Computed values

We ran r2SCAN on cristobalite-type boron arsenate and found that its average volume per atom is 11.4 Å³/atom. When it is measured, the volume is 11.26 Å³/atom (diffraction).
We ran r2SCAN+rVV10 on lithium yttrium sulfide (LiYS2) (P-3m1) and found that its average volume per atom is 20.5 Å³/atom.
We ran r2SCAN on manganese hafnium nitride (MnHfN2) (P2/c) and found that its average volume per atom is 11.5 Å³/atom.
We ran optB86b-vdW on ZrTeSe (P21/m) and found that its average volume per atom is 28.0 Å³/atom.
We ran r2SCAN+rVV10 on cesium sulfide (Cs6S11) (Cm) and found that its average volume per atom is 33.1 Å³/atom.
We ran r2SCAN on PbCl2 (Fm-3m) and found that its average volume per atom is 28.6 Å³/atom. Experiment gives PbCl2 (Pnma) a volume of 25.91 Å³/atom (diffraction).
We ran r2SCAN on lanthanum nickel phosphide (LaNiP) (P63/mmc) and found that its average volume per atom is 19.1 Å³/atom.
We ran r2SCAN+rVV10 on potassium tetrafluoropalladate(II) (I4/mmm) and found that its average volume per atom is 17.6 Å³/atom.
When calcium lanthanum platinum germanide (CaLa2PtGe2) (C2/m) is calculated with r2SCAN, the average volume per atom is 26.1 Å³/atom.
We ran r2SCAN on Pt2In2Sn intermetallic (P63/mmc) and found that its average volume per atom is 21.3 Å³/atom.
We ran r2SCAN on protactinium iridium silicide (PaIr2Si2) (I4/mmm) and found that its average volume per atom is 16.3 Å³/atom.
We ran optB86b-vdW on Ca2Ga2Se2S3 (P-3m1) and found that its average volume per atom is 24.2 Å³/atom.
We ran r2SCAN on Nb2Mo3Si2N8 (P-6m2) (nonmagnetic calculation) and found that its average volume per atom is 10.9 Å³/atom.
We ran r2SCAN on rubidium aluminum sulfide (Rb3AlS3) (C2/m) and found that its average volume per atom is 31.6 Å³/atom.
When lead palladium oxide (Imma) is calculated with r2SCAN+rVV10, the average volume per atom is 15.0 Å³/atom. When it is measured, the volume is 15.05 Å³/atom (diffraction).
We ran r2SCAN+rVV10 on cesium copper gold sulfide (CsCu2AuS2) (C2/m) and found that its average volume per atom is 26.7 Å³/atom.